Computed values

DFT (LDA) predicts that Au2Pd (C2/m, no. 12) has an electronic DOS in a window of about ±0.2 eV centered on the Fermi energy of 0.387 states/eV per atom.
DFT (r2SCAN) gives Li2Tl2SiS6 (Cc) a theoretical band gap of 1.6 eV.
N12 gives MoMnCu6 (P-6m2) (remark: not the ground state; doubtful: it includes the strain energy of another functional's geometry) an E_f of 0.3 eV per atom.
DFT (LDA) predicts that CsH6MnNa (F-43m, no. 216) (remark: doubtful) has a hole eff. mass (directional harmonic avg.) of 1.498 m₀.
PET-OMAD-S+D3(BJ) (machine-learned potential) gives Bi2S3Sb2 (R-3m, no. 166) a wavenumber of the lowest-lying optical phonon at the Brillouin zone centre (negative if imaginary) of 38.47 cm⁻¹.
r2SCAN+D3(BJ) predicts that Br2HfS2 (C2/m, no. 12) ((001)-plane biaxial strain: +4.5%) (remark: doubtful: two programs disagree under rev-vdW-DF2) has a total energy per atom referenced to zero strain of 28.67 meV atom⁻¹.
WC predicts that IrLiNbTl (F-43m, no. 216) has a theoretical direct gap E_g,dir of 1.067 eV.
PET-OMat-S (machine-learned potential) predicts that W2Ru5Co (Amm2) has an average volume per atom of 14 Å³/atom.
DFT (PBEsol) gives TiZn7 (Fm-3m, no. 225) a density of 7.269 g cm⁻³, a ⟨d_NN⟩ of 2.733 Å, a unit-cell parameter a of 7.730 Å and a Ti-site bond length averaged over the 12 nearest neighbours of 2.733 Å.
DFT (r2SCAN) predicts that Ca4GeMg4Si3 (I4mm, no. 107) ((001)-plane biaxial strain: +0.5%) has an average volume per atom of 24 Å³/atom.
rev-vdW-DF2 predicts that Mn2MoS4Se2 (P3m1, no. 156) has a net spin moment of 0.2 μ_B/atom.
DFT (r2SCAN) gives BaCaSn2O6 (P4/mmm) an average volume per atom of 14 Å³/atom.
DFT (r2SCAN) predicts that Ba4BiNiO8 (Cmmm, no. 65) ([001] axis strained uniaxially by +4.5%) has an electronic DOS in a window of about ±0.4 eV centered on the Fermi energy of 0.170 states/eV per atom, a total energy per atom referenced to zero strain of 14.00 meV atom⁻¹ and a σ_uniaxial (tensile > 0) of 6.267 GPa.
DFT (PBEsol) predicts that Fe2Ni3Pt (P4/mmm, no. 123) has an E_f of 0.0 eV per atom.
DFT (r2SCAN) gives Br6K2LiSc (I4/m, no. 87) a median energy of optical excitations of 8.570 eV.
rVV10 gives C34H42N6NiS4 (P-1) (at 2 GPa) (remark: doubtful: the cell isn't fully relaxed; without LO-TO splitting) a top zone-centre optical mode of 3164 cm⁻¹.
Measurements on Pt (Fm-3m) find a volume of 15.08 Å³/atom (diffraction). EAM (force field) gives Pt (Fm-3m) an average volume per atom of 15 Å³/atom.
DFT (PBEsol) predicts that BiGa2Sb (P-4m2, no. 115) has an elastic stiffness c44 of 30.90 GPa, a Hill-averaged Poisson ratio of 0.275, a speed of sound (longitudinal, polycrystalline) of 3.494 km/s, a transverse sound velocity v_t of the polycrystalline aggregate of 1.946 km/s and a Debye temperature from elastic constants of 207.4 K.
PET-OMAD-S (machine-learned potential) gives BCuHgSe4Zn (I-4, no. 82) a compression modulus of 71 GPa.
EAM (force field) gives AgNiPd6 (P4/mmm, no. 123) (uniaxial ε_[001] = +1%, ε_⊥ = 0) a total energy per atom referenced to zero strain of 0.926 meV atom⁻¹ and a σ_uniaxial (tensile > 0) of 2.006 GPa.
r2SCAN+D3(BJ) predicts that Sn3Pt2Se10 (P-3m1) (+2% biaxial strain in the (0001) plane, other dimensions held) has an electronic DOS in a window of about ±0.4 eV centered on the Fermi energy of 0.116 states/eV per atom, a total energy per atom referenced to zero strain of 9.897 meV atom⁻¹ and a mean in-plane stress (negative in compression) of 3.209 GPa.
MACE-MPA-0 (machine-learned potential) predicts that U2Co3Si (P63/mmc) (+1.2% biaxial strain in the (0001) plane) has a total energy per atom referenced to zero strain of 3.896 meV atom⁻¹ and a mean in-plane stress (negative in compression) of 3.696 GPa.
PET-MAD-S 1.6 (machine-learned potential) gives Ag4In4S6SeTe (P1, no. 1) an E_f of -0.5 eV per atom.
DFT (PBEsol) gives Cr3Ge2Nb3 (R32, no. 155) an average volume per atom of 14 Å³/atom.
optB88-vdW gives BrCuI3Sc (P1, no. 1) (remark: doubtful) a m_e* of 2.43 m₀.
DFT (r2SCAN) gives V5Mo3 (P4/mmm) (+2.4% uniaxial strain along [001], other dimensions held) a ⟨d_NN⟩ of 2.649 Å, a shortest Mo–X distance (X in the first shell) of 2.643 Å and a longest Mo–neighbour distance in the first coordination sphere of 2.669 Å.
DFT (r2SCAN) gives Co5Mn3Pt2 (P3m1, no. 156) (remark: doubtful) a net spin moment of 2.0 μ_B/atom.
DFT (PBEsol) predicts that CoNi5Pt4 (P4/mmm, no. 123) has a density of 15.18 g cm⁻³, a ⟨d_NN⟩ of 2.550 Å, a unit-cell parameter a of 2.658 Å, a unit-cell edge length c of 17.53 Å and a Co-site bond length averaged over the 12 nearest neighbours of 2.505 Å.
PET-OMat-S (machine-learned potential) gives AlAs3Ga2 (C222, no. 21) a Hill-averaged shear modulus G_H of 39.45 GPa, a Young's modulus (Voigt–Reuss–Hill average) of 97.59 GPa, a Hill-averaged Poisson ratio of 0.237, a theoretical Vickers hardness (H_v, empirical model) of 5.957 GPa, a speed of sound (longitudinal, polycrystalline) of 5.008 km/s and a transverse sound velocity v_t of the polycrystalline aggregate of 2.940 km/s.
Experiment gives unstrained BiO2 (C2/c) a volume of 13.98 Å³/atom (diffraction). DFT (PBEsol) gives BiO2 (C2/c, no. 15) ((100)-plane biaxial strain: +1.5%) an average volume per atom of 14 Å³/atom.
OFR2 predicts that Co2Ge2U (I4/mmm, no. 139) ((001)-plane biaxial strain: +2.4%) (remark: doubtful: the run may have ended in a false, metastable or unconverged electronic or spin state) has an electronic DOS in a window of about ±0.2 eV centered on the Fermi energy of 0.771 states/eV per atom, a spin polarization around the Fermi energy of 20.61 % and a maximum local spin moment of 2.036 Bohr magnetons.
DFT (PBEsol) gives CaNiO3Pt3S5 (Cm, no. 8) (remark: not the ground state) a net spin moment of 0.0 μ_B/atom.